At the GGA-PBEsol level, trigonal EuMn2Sb2 (space group P3m1, #156) (remark: doubtful) shows a volume per atom of 24.5 Å^3/atom. As measured, EuMn2Sb2 (P-3m1) has a volume of 27.71 Å³/atom (diffraction).